Computed values

crystal; symmetry; system; functional; volume [Å³ per atom]; experimental value
rutile SnO2; P42/mnm; +1.6% uniaxial strain along [110]; rigid-ion Morse (force field); 12.1; unstrained SnO2 (P42/mnm): volume 11.91 Å³/atom (diffraction)
As1 Ba2 Ca1 Na3 P2; Amm2, No. 38; -; PBEsol; 26.2; -
Ag2 Ca1 La1; Fm-3m, No. 225; -; OFR2; 25.4; -
Li1 Lu1 Ni1 Sn1; F-43m, No. 216; -; PBEsol; 16.2; -